At the PET-OMat-S (machine-learned potential) level, Ga3PAsSb (space group No. 8) shows a V/N of 24.8 Å3/atom.
According to PET-OMat-S (machine-learned potential), MgGeN2 (space group No. 187) has a V/N of 11.4 Å3/atom.
At the DFT (PBEsol) level, Fe2CoNi (space group No. 187) shows a V/N of 10.6 Å3/atom.
At the PET-MAD-S 1.6 (machine-learned potential) level, YSc2AlN4 (space group No. 139) (-1.2% axial strain in the [001] direction) shows a V/N of 11.5 Å3/atom.
According to MACE-MPA-0 (machine-learned potential), ThHg2 (space group No. 194) (-1.2% (10-10) biaxial strain) has a V/N of 25.4 Å3/atom. Experiment gives unstrained ThHg2 (P63/mmc) a volume of 24.96 Å³/atom (diffraction).
According to PET-OMAD-S+D3(BJ) (machine-learned potential), YScO3 (space group No. 10) has a V/N of 11.9 Å3/atom.
At the DFT (PBEsol) level, Ti2Ga2SnGe (space group No. 99) (+0.5% axial strain in the [110] direction) shows a V/N of 17.6 Å3/atom.
At the SevenNet-0 (machine-learned potential) level, ordered Ge0.1875Si0.8125 (space group No. 8) (+1% axial strain in the [100] direction) shows a V/N of 21.0 Å3/atom.
At the DFT (PBE) level, CoFe (space group Pm-3m) shows a V/N of 11.6 Å3/atom. Experiment gives it a volume of 11.66 Å³/atom (diffraction).
According to PBE+D3(BJ), WMoS2Se2 (space group No. 187) has a V/N of 18.5 Å3/atom.
According to DFT (r2SCAN), Cs3NiF5 (space group P4/mbm) has a V/N of 22.1 Å3/atom.
According to DFT (PBE), CsO3Cl (space group No. 31) (+1.5% (100) biaxial strain) has a V/N of 21.7 Å3/atom. When unstrained CsO3Cl (R3m) is measured, the volume is 19.67 Å³/atom (298 K, diffraction).
According to SevenNet-l3i5 (machine-learned potential), RbKGeF6 (space group No. 156) has a V/N of 16.2 Å3/atom.
According to DFT (PBEsol), Te11Se (space group No. 5) has a V/N of 31.4 Å3/atom.
According to PBE+D3(BJ), BiSbTe3 (space group R3m) (at 3 GPa) has a V/N of 30.5 Å3/atom.
At the PET-OMat-S (machine-learned potential) level, TiTaGe2Si2 (space group F222) (-2.25% uniaxial strain along [100]) shows a V/N of 15.2 Å3/atom.
At the r2SCAN+D3(BJ) level, In2GaAlP4 (space group R3m) (at 1 GPa) shows a V/N of 22.4 Å3/atom.
At the DFT (PBEsol) level, WHfSi2O8 (space group No. 44) (+1% (001) biaxial strain) shows a V/N of 9.9 Å3/atom.
According to DFT (r2SCAN), ordered Si2.5Ge0.5C2 (space group No. 44) (-1% axial strain in the [010] direction) has a V/N of 11.9 Å3/atom.
According to PBE+U, AgNiTaO4 (space group P4322) has a V/N of 12.7 Å3/atom.
At the PET-OMat-S+D3(BJ) (machine-learned potential) level, ordered WS0.5Se1.5 (space group No. 187) (P-6m2 chemical order, 15% hetero-pairs) shows a V/N of 19.4 Å3/atom.
According to DFT (PBE), ordered Sn0.125Si0.375Ge0.5 (space group No. 25) (+2% (001) biaxial strain) has a V/N of 24.4 Å3/atom.
At the DFT (PBEsol) level, LaBiAl2O6 (space group No. 123) shows a V/N of 10.7 Å3/atom.
According to PET-OMAD-S (machine-learned potential), SiC (space group No. 156) has a V/N of 10.4 Å3/atom. Experiment gives SiC (R3m) a volume of 10.34 Å³/atom (diffraction).
At the PET-OMat-S (machine-learned potential) level, Mn3S4 (space group No. 227) (remark: not the ground state) shows a V/N of 18.6 Å3/atom.
At the PET-OMat-S (machine-learned potential) level, ordered Ga0.4Al0.6N (space group No. 160) shows a V/N of 11.1 Å3/atom.
According to EAM (force field), TiMoAl6 (space group No. 123) (+2% axial strain in the [001] direction) (remark: doubtful: it relaxed to a cell whose proportions differ from the given one's by over 8%) has a V/N of 17.1 Å3/atom.
According to DFT (PBEsol), V4Au5 (space group No. 139) has a V/N of 15.3 Å3/atom.
According to DFT (r2SCAN), LiLaIn6 (space group No. 123) (+3% axial strain in the [110] direction) (remark: doubtful: the k-mesh, or the interpolation on it, may be too coarse) has a V/N of 25.3 Å3/atom.
According to DFT (PBE), ordered Al0.25In0.75P (space group No. 215) has a V/N of 25.0 Å3/atom.
At the DFT (r2SCAN) level, YSc4InN6 (space group No. 38) (+1.2% (001) biaxial strain) shows a V/N of 14.4 Å3/atom.
At the WC level, TaVC2 (space group P-6) shows a V/N of 10.5 Å3/atom.